Computed values

DFT (PBEsol) gives AsKMg (P4/nmm) a density of 2.899 g/cm³, a mean distance to the nearest neighbour of 2.956 Å, a lattice constant a of 4.528 Å, a lattice constant c of 7.728 Å and a mean distance from the As site to its 4 nearest neighbours of 2.713 Å. Experimentally, AsKMg (P4/nmm) has a = 4.546, c = 7.716 Å. DFT (PBEsol) gives HfAu2Al (Fm-3m) a density of 14.29 g/cm³, a mean distance to the nearest neighbour of 2.828 Å, a lattice constant a of 6.531 Å and a mean distance from the Au site to its 8 nearest neighbours of 2.828 Å. Measurements on it find a = 6.55 Å (Cu2AlMn type, from two-phase alloy of this nominal composition, X-ray powder diffraction). r2SCAN meta-GGA predicts that CaSTe4 (Cmcm) has a density of 4.369 g/cm³, a mean distance to the nearest neighbour of 2.686 Å, a lattice constant a of 9.590 Å, a lattice constant b of 8.811 Å, a lattice constant c of 10.48 Å and a mean distance from the Te site to its first shell of neighbours of 2.614 Å. DFT (PBEsol) predicts that δ-TiCu (P4/mmm) has a density of 6.784 g/cm³, a mean distance to the nearest neighbour of 2.664 Å, a lattice constant a of 2.664 Å, a lattice constant c of 3.844 Å and a mean distance from the Cu site to its 12 nearest neighbours of 2.682 Å. As measured, it has a = 3.14, c = 2.856 Å (diffraction). As measured, TiCu (amorphous) has a density of 6.25 g/cm³. DFT (PBEsol) gives Si4TiZr (F222) a density of 4.616 g/cm³, a mean distance to the nearest neighbour of 2.587 Å, a lattice constant a of 4.923 Å, a lattice constant b of 8.420 Å, a lattice constant c of 8.727 Å and a mean distance from the Zr site to its 10 nearest neighbours of 2.744 Å. DFT (PBEsol) gives CuLi2Pb (F-43m) a density of 7.373 g/cm³, a mean distance to the nearest neighbour of 2.751 Å, a lattice constant a of 6.353 Å and a mean distance from the Pb site to its 8 nearest neighbours of 2.751 Å. DFT (PBEsol) gives F6Rb2Si (Fm-3m) a density of 3.509 g/cm³, a mean distance to the nearest neighbour of 1.996 Å, a lattice constant a of 8.399 Å and a mean distance from the Rb site to its 12 nearest neighbours of 2.995 Å. When it is measured, the density is 3.332 g/cm³ (293 K) and a = 8.45 Å (K2PtCl6 type). DFT (PBEsol) predicts that TiVC2 (P4/mmm) has a density of 5.500 g/cm³, a mean distance to the nearest neighbour of 2.095 Å, a lattice constant a of 2.975 Å, a lattice constant c of 4.190 Å and a mean distance from the V site to its 6 nearest neighbours of 2.101 Å. DFT (PBEsol) predicts that CsCl-type AgLi has a density of 6.340 g/cm³, a mean distance to the nearest neighbour of 2.693 Å, a lattice constant a of 3.110 Å and a mean distance from the Li site to its 8 nearest neighbours of 2.693 Å. When AgLi (Pm-3m) is measured, the density is 5.99 g/cm³ (CsCl type) and a = 3.168 Å (CsCl type). DFT (PBEsol) predicts that β-AlLi ((001) in-plane biaxial strain of -2%) has a density of 1.821 g/cm³, a mean distance to the nearest neighbour of 2.720 Å, a shortest distance from Al to its first shell of neighbours of 2.720 Å, a longest distance from Al to its first shell of neighbours of 2.720 Å and a strain normal to the (001) plane of 2.090 %. In the lab, unstrained AlLi (δ, cubic, Fd-3m) shows a density of 1.725 g/cm³. DFT (PBEsol) gives half-Heusler AsLiZn (F-43m) ((001) in-plane biaxial strain of -1%) a density of 4.871 g/cm³, a mean distance to the nearest neighbour of 2.536 Å, a shortest distance from As to its first shell of neighbours of 2.536 Å, a longest distance from As to its first shell of neighbours of 2.536 Å and a strain normal to the (001) plane of 0.653 %. In experiments on unstrained AsLiZn (zincblende, F-43m), the density is 4.58 g/cm³. DFT (PBEsol) gives NaCl-type AsSn (+2% strain applied along the [001] axis) a density of 6.801 g/cm³, a mean distance to the nearest neighbour of 2.849 Å, a shortest distance from Sn to its first shell of neighbours of 2.849 Å, a longest distance from Sn to its first shell of neighbours of 2.913 Å and a mean transverse strain of -0.261 %. DFT (PBEsol) gives antifluorite Rb2S (Fm-3m) (-0.8% biaxial strain in the (001) plane) a density of 3.050 g/cm³, a mean distance to the nearest neighbour of 3.299 Å, a shortest distance from S to its first shell of neighbours of 3.299 Å, a longest distance from S to its first shell of neighbours of 3.299 Å and a strain normal to the (001) plane of 0.583 %. In experiments on unstrained Rb2S (cubic, Fm-3m), the density is 2.91 g/cm³ (298 K). DFT (PBEsol) gives fcc Cu ((001) in-plane biaxial strain of +1.5%) a density of 9.271 g/cm³, a mean distance to the nearest neighbour of 2.510 Å, a shortest distance from Cu to its first shell of neighbours of 2.510 Å, a longest distance from Cu to its first shell of neighbours of 2.557 Å and a strain normal to the (001) plane of -2.282 %. Experiment gives unstrained Cu (fcc, Fm-3m) a density of 8.93 g/cm³. DFT (PBEsol) predicts that K3P (Fm-3m) has a density of 2.029 g/cm³, a mean distance to the nearest neighbour of 3.403 Å, a lattice constant a of 7.859 Å and a mean distance from the P site to its 8 nearest neighbours of 3.403 Å. DFT (PBEsol) predicts that C2SiSn (P-4m2) has a density of 5.504 g/cm³, a mean distance to the nearest neighbour of 1.982 Å, a mean distance from Si to its 4 nearest neighbours of 1.928 Å and a mean distance from Sn to its 4 nearest neighbours of 2.144 Å. DFT (PBEsol) predicts that As4BGa3 (P-43m) has a density of 5.352 g/cm³, a mean distance to the nearest neighbour of 2.257 Å, a lattice constant a of 5.443 Å, a mean distance from Ga to its 4 nearest neighbours of 2.433 Å and a mean distance from B to its 4 nearest neighbours of 2.151 Å. DFT (PBEsol) gives PtPb (P63/mmc) a density of 15.22 g/cm³, a mean distance to the nearest neighbour of 2.786 Å, a lattice constant a of 4.304 Å, a lattice constant c of 5.470 Å and a mean distance from the Pb site to its 6 nearest neighbours of 2.837 Å. As measured, it has a = 4.26 Å (NiAs type). DFT (PBEsol) gives NiRu (P4/mmm) a density of 11.13 g/cm³, a mean distance to the nearest neighbour of 2.564 Å, a lattice constant a of 2.565 Å, a lattice constant c of 3.624 Å and a mean distance from the Ru site to its 12 nearest neighbours of 2.564 Å. DFT (PBEsol) gives rock-salt FRb a density of 3.935 g/cm³, a mean distance to the nearest neighbour of 2.804 Å, a lattice constant a of 5.608 Å and a mean distance from the F site to its 6 nearest neighbours of 2.804 Å. When it is measured, the density is 3.843 g/cm³ (rock salt, polycrystal) and a = 5.651 Å (rock-salt). DFT (PBEsol) gives L12 LaSn3 a density of 7.733 g/cm³, a mean distance to the nearest neighbour of 3.350 Å, a lattice constant a of 4.737 Å and a mean distance from Sn to its 12 nearest neighbours of 3.350 Å. As measured, it has a = 4.778 Å (polycrystal, powder X-ray diffraction). DFT (PBEsol) predicts that MgPb2S2Se (P-3m1) has a density of 6.773 g/cm³, a mean distance to the nearest neighbour of 2.831 Å, a lattice constant a of 4.036 Å, a lattice constant c of 10.11 Å and a mean distance from the Mg site to its 6 nearest neighbours of 2.693 Å. r2SCAN meta-GGA gives Ti3Sb (P63/mmc) a density of 6.261 g/cm³, a mean distance to the nearest neighbour of 2.877 Å, a lattice constant a of 5.846 Å, a lattice constant c of 4.755 Å and a mean distance from the Sb site to its 12 nearest neighbours of 2.930 Å. r2SCAN meta-GGA predicts that S2ScTa (P-6m2) has a density of 6.026 g/cm³, a mean distance to the nearest neighbour of 2.502 Å, a lattice constant a of 3.345 Å, a lattice constant c of 8.246 Å and a mean distance from the Sc site to its 2 nearest neighbours of 2.569 Å.